According to PET-OMat-S (machine-learned potential), Fe1 Nb1 Sb1 in #216 has a modulus of rigidity (Hill average) of 88.30 GPa, a Hill-averaged Young's modulus of 220.1 GPa, an elastic constant C11 of 310.0 GPa, an elastic constant C12 of 62.04 GPa, an elastic constant C44 of 70.16 GPa and a ν (Hill average) of 0.246.

According to MACE-MPA-0 (machine-learned potential), Al1 In1 O3 in #155 has a modulus of rigidity (Hill average) of 86.36 GPa, a Hill-averaged Young's modulus of 224.4 GPa, an elastic constant C11 of 331.6 GPa, an elastic constant C12 of 156.4 GPa, an elastic constant C13 of 109.3 GPa and an elastic constant C33 of 277.4 GPa.

At the PET-OMat-S (machine-learned potential) level, Li12 Mo1 N8 Te1 in #115 shows a modulus of rigidity (Hill average) of 68.45 GPa, a Hill-averaged Young's modulus of 158.9 GPa, an elastic constant C11 of 175.4 GPa, an elastic constant C12 of 39.87 GPa, an elastic constant C13 of 31.56 GPa and an elastic constant C33 of 149.6 GPa.

According to GGA-PBE, Cu2AlGaO4 in P-3m1 has a modulus of rigidity (Hill average) of 68.24 GPa, a Hill-averaged Young's modulus of 179.6 GPa, an elastic constant C11 of 256.4 GPa, an elastic constant C12 of 84.21 GPa and an elastic constant C13 of 89.14 GPa.

According to GGA-PBEsol, rock-salt MgTe has a modulus of rigidity (Hill average) of 33.16 GPa, a Hill-averaged Young's modulus of 81.58 GPa, a highest phonon frequency at q = 0 for the cell used in the calculation of 274.2 cm⁻¹, a ν (Hill average) of 0.230, a v_L (polycrystal) of 4.395 km/s and a transverse acoustic velocity v_T in polycrystalline form of 2.602 km/s.

According to EAM (force field), FePt2Ni in P2/m has a modulus of rigidity (Hill average) of 54.93 GPa, a Hill-averaged Young's modulus of 151.5 GPa, a ν (Hill average) of 0.379, a v_L (polycrystal) of 4.124 km/s, a transverse acoustic velocity v_T in polycrystalline form of 1.821 km/s and an elastic-constant Debye temperature T_D of 262.6 K.

At the DFT-LDA level, F1 Rb1 in #225 shows a modulus of rigidity (Hill average) of 16.57 GPa, a Hill-averaged Young's modulus of 43.47 GPa, an elastic constant C11 of 82.86 GPa, an elastic constant C12 of 16.26 GPa, an elastic constant C44 of 9.97 GPa and a ν (Hill average) of 0.312. In experiments on it, the shear modulus is 13 GPa (rocksalt), the Young's modulus is 33.35 GPa (NaCl structure, polycrystal, 298 K, Voigt-Reuss-Hill average of single-crystal constants, from single-crystal elastic constants), the C11 is 55.09 GPa (NaCl type, single crystal, 300 K, adiabatic), the C12 is 14.49 GPa (NaCl type, single crystal, 300 K), the C44 is 9.1 GPa (rock salt, single crystal) and the Poisson's ratio is 0.276 (298.15 K).

At the PET-OMAD-S (machine-learned potential) level, Al1 N5 Sc3 Y1 in #8 shows a modulus of rigidity (Hill average) of 130.0 GPa, a Hill-averaged Young's modulus of 317.2 GPa, a ν (Hill average) of 0.220, a v_L (polycrystal) of 8.762 km/s, a transverse acoustic velocity v_T in polycrystalline form of 5.248 km/s and an elastic-constant Debye temperature T_D of 770.6 K.